La$_{2}$Pt$_{4}$InSi$_{3}$ (P-4m2)
functional: DFT-r2SCAN
volume per atom: 19.3 Å³/atom

SnSSe, nanosheet
functional: HSE06@PBE
calculated smallest direct gap: 2.155 eV

Sb$_{2}$Se$_{2}$Te (R-3m), at 2 GPa
functional: PBEsol+D3(BJ)
volume per atom: 26.2 Å³/atom
experimental value: Sb2Se2Te (R3m) at ambient pressure: volume = 28.79 Å³/atom (diffraction)

TiS$_{3}$ (P2$_{1}$/m)
functional: DFT (LDA)
volume per atom: 17.2 Å³/atom
experimental value: volume = 18.12 Å³/atom (293 K, diffraction)

Pt$_{2}$Al$_{3}$ (P-3m1), +1.2% uniaxial strain along [0001]
functional: MEAM (force field)
remark: without LO-TO splitting
maximum zone-center phonon frequency (no LO-TO splitting): 432 cm^-1

C$_{16}$H$_{6}$F$_{4}$N$_{2}$O$_{2}$ (P2$_{1}$/c), at 2 GPa
functional: optPBE-vdW
calculated electronic band gap: 0.90 eV

C$_{10}$H$_{14}$N$_{4}$NiO$_{10}$ (P-1), at 6 GPa
functional: DFT-HSE06
net magnetization: 0.05 μB/atom

CdTa$_{2}$Mo (P4/mmm)
functional: DFT-r2SCAN
formation enthalpy: 0.09 eV atom⁻¹

ordered In$_{0.25}$Al$_{0.75}$P$_{0.25}$Sb$_{0.75}$ (R3m)
functional: DFT (LDA)
volume per atom: 27.7 Å³/atom

C$_{5}$H$_{10}$N$_{2}$NiO$_{8}$ (P-1), at 2 GPa
functional: r2SCAN+rVV10
cell length a: 5.911 Å
lattice constant b: 7.203 Å
length of lattice vector c: 10.71 Å
mass per unit volume: 2.151 g/cc
average nearest-neighbor distance: 1.136 Å
smallest first-neighbour distance of nickel: 1.985 Å
experimental value: C5H10N2NiO8 (P-1): a = 6.109, b = 7.691, c = 10.741 Å (single crystal, 200 K, single-crystal X-ray diffraction, on the paper's own axes)

Hf$_{2}$NbTe$_{6}$ (P-31c)
functional: r2SCAN+D3(BJ)
mass per unit volume: 7.721 g/cc
average nearest-neighbor distance: 2.835 Å
cell length a: 6.683 Å
length of lattice vector c: 13.52 Å

Ga3AlBSb5 (R3m), +1% biaxial strain in the (0001) plane
functional: PET-OMat-S (machine-learned potential)
elastic strain energy: 1.794 meV/atom
average in-plane stress (tensile positive): 1.032 GPa

ordered Ga$_{0.375}$Al$_{0.625}$As$_{0.375}$Sb$_{0.625}$ (R3m)
functional: PET-OMat-S (machine-learned potential)
volume per atom: 27.7 Å³/atom

Hg3Mg5S7Se (P3m1)
functional: DFT-r2SCAN
calculated electronic band gap: 0.95 eV

MnHgF$_{2}$ (C2/m)
functional: DFT-PBEsol
net magnetization: 0.00 μB/atom

MoBO4 (I-4), on the lattice of CrBO4
functional: DFT-r2SCAN
strong-absorption onset (α = 10 μm⁻¹): 4.161 eV
reflectivity R(λ = 589 nm): 13.25 %
optical constant n at 589 nm: 2.144
optical extinction coefficient at a wavelength of 589 nm: 0.000
optical constant n at 193 nm: 2.640
optical extinction coefficient at a wavelength of 193 nm: 1.109